HSEsol run on cuprite cuprous oxide finished: computed Eg = 2.01 eV [measured: band gap = 2.17 eV (cuprite)]
SOGGA11 run on Nb-Hf compound Nb5Hf (space group C2/m) finished: computed Eg = 0.00 eV